## KSbS2 (R-3m)
TPSS results
theoretical band gap: 1.0 eV
experiment: KSbS2 (C2/c): band gap = 1.67 eV (polycrystal, 300 K, database entry flagged as not calculated)

## CdZnSe2 (R3m)
DFT (PBEsol) results
remark: without LO-TO splitting
highest optical phonon frequency at Γ: 211 cm⁻¹